Simulation summary

Formula & Space group & System & experimental value & Functional & Remark & Result \\
\hline
Zn$_{2}$AlGa$_{3}$O$_{8}$ & R$\bar{3}$m & - & - & r²SCAN & - & average electron effective mass 0.29 m_0 \\
Ti$_{2}$PdN & P6$_{3}$/mmc & - & - & PET-MAD-S 1.6 (machine-learned potential) & - & C$_{44}$ 49.04 GPa; Poisson's ratio (Voigt–Reuss–Hill average) 0.328; aggregate compressional wave velocity V$_{P}$ 6.343 km/s; transverse acoustic velocity v$_{T}$ in polycrystalline form 3.210 km/s; elastic Debye temperature θ$_{D}$ 460.0 K \\
BaSrIn$_{2}$N$_{2}$ & Imma & - & - & SCAN+rVV10 & - & volume per atom 22.0 Å^3/atom \\
Mg2Cu3S4Te & R3m & - & - & r²SCAN & - & lowest zone-center optical phonon frequency (negative if imaginary) 17.47 cm⁻¹ \\
Cu$_{2}$In$_{2}$S$_{3}$Te & C2 & - & - & r²SCAN & - & mean In–neighbor distance (4 nearest neighbors) 2.578 angstrom \\
CdZnGe$_{2}$Sb$_{4}$ & I$\bar{4}$ & constrained to the CdZnSn$_{2}$Sb$_{4}$ lattice & - & PBEsol & without LO-TO splitting & highest optical phonon frequency at Γ 191 cm⁻¹ \\
SbGa3P2As2 & P3m1 & at 4 GPa & - & r²SCAN+rVV10 & - & near-Fermi-level density of states (DOS, window half-width ≈ 0.2 eV) 0.254 states/eV per atom \\
LaCoCd$_{5}$ & P4/mmm & constrained to the LaCoIn$_{5}$ lattice & - & PBEsol+SOC & - & magnetization M 0.18 μ_B/atom \\
GeSi7 & P-4m2 & -1.5% uniaxial strain along [001] & - & r²SCAN+rVV10 & - & volume per atom 20.2 Å^3/atom \\
BaAgInSn2 & Imm2 & - & - & HSE06 & - & heat of formation -0.45 eV/atom \\
Li2TlAsBr6 & R-3 & - & - & r²SCAN+SOC & - & average electron effective mass 0.63 m_0 \\
GaN & R3m & pressure: 5 GPa & GaN (P63mc) at ambient pressure: volume 11.52 Å³/atom (diffraction) & GFN1-xTB (tight binding) & - & volume per atom 12.3 Å^3/atom \\
SnGe2C & R3m & at 4 GPa & - & vdW-DF-cx & - & near-Fermi-level density of states (DOS, window half-width ≈ 0.2 eV) 0.090 states/eV per atom \\
PtIr2 & P-3m1 & - & - & PBEsol & - & bulk modulus B$_{0}$ 351 GPa \\
MoTlOCl4 & C2 & +1.5% biaxial strain in the (100) plane & - & HSE06 & - & magnetization M 0.14 μ_B/atom \\
AgCuZnSiSe$_{4}$ & I$\bar{4}$ & - & - & PBEsol & - & hole conductivity effective mass (directional harmonic mean) 0.240 m_0 \\